DFT results

1. low cristobalite (silica): r²SCAN atomic volume 14 A^3/atom [measured: volume 14.35 Å³/atom (diffraction)]
2. LiBiBr4 (lithium bismuth bromide) in R-3m: PET-MAD-S 1.6+D3(BJ) (machine-learned potential) atomic volume 28 A^3/atom